Within PBE, ScPb2NbO6 (Amm2, #38) (-4.5% isotropic strain within the (100) plane) (remark: doubtful) is found to have a m_h* (harmonic average over directions) of 0.718 m_e.
Within LDA, GeSi2N4 (Cc, #9) (remark: doubtful: it includes the strain energy of another functional's geometry) is found to have an E_form of -1.0 eV atom⁻¹.
Within r2SCAN, InGa2As2Sb (Imm2) (+1% biaxial strain in the (001) plane) is found to have a volume of 27 Å³/atom.
ScAl2InO6 (R3, #146) (keeping the ScInGa2O6 lattice) was studied in PBE, where its theoretical minimum direct band gap equals 3.098 eV.
Within PBEsol, RbMnSb (P4/nmm, #129) (+1.5% isotropic strain within the (001) plane) is found to have a largest local magnetic moment (spin contribution) of 3.802 Bohr magnetons, a total energy per atom referenced to zero strain of 1.721 meV per atom and a ⟨σ_∥⟩ (tension positive) of 0.643 GPa. In experiments on unstrained RbMnSb (P4/nmm), the ordered moment is 4.22 μB (powder, for Mn, 9.9 K, neutron diffraction).
ordered TaW1.5Mo0.5N3 (P3m1, #156) (+1% isotropic strain within the (11-20) plane) was studied in PBE, where its lattice constant a equals 3.027 Å, its unit-cell parameter c equals 19.01 Å, its density equals 12.18 g/cm3, its ⟨d_NN⟩ equals 1.996 Å, its minimum first-shell coordination distance d_min of W equals 1.973 Å and its first-shell W bond distance (max.) equals 2.114 Å.
LuScO3 (lutetium scandium oxide) (R3m, #160) (+3% [0001] uniaxial strain, lateral dimensions fixed) was studied in rev-vdW-DF2, where its total energy per atom referenced to zero strain equals 8.406 meV per atom and its uniaxial tensile stress (negative in compression) equals 6.487 GPa.
ordered W0.25Mo0.75S1.5Se0.5 (P-6m2, #187) (+1.5% [11-20] uniaxial strain) was studied in GFN1-xTB (tight binding), where its electron band mass equals 0.80 m_e.
Within PET-OMat-S (machine-learned potential), MoReSSe3 (P3m1, #156) (remark: doubtful: it includes the strain energy of another functional's geometry) is found to have an E_form of -0.4 eV atom⁻¹.
Within PBE, rhombohedral cesium trichlorogermanate (-0.75% isotropic strain within the (0001) plane) (remark: without LO-TO splitting) is found to have a highest phonon wavenumber at q = 0 (without LO–TO splitting) of 225 1/cm. In the lab, unstrained CsGeCl3 (R3m) shows a highest zone-centre phonon of 237 cm⁻¹ (powder, unpolarised Raman).
Within PBE+D4, ordered In0.25Al0.75Sb0.5As0.5 (Amm2, #38) is found to have a bulk modulus B of 58 GPa.
NaMn4F13 (I-4, #82) was studied in PBE+U, where its volume equals 12 Å³/atom.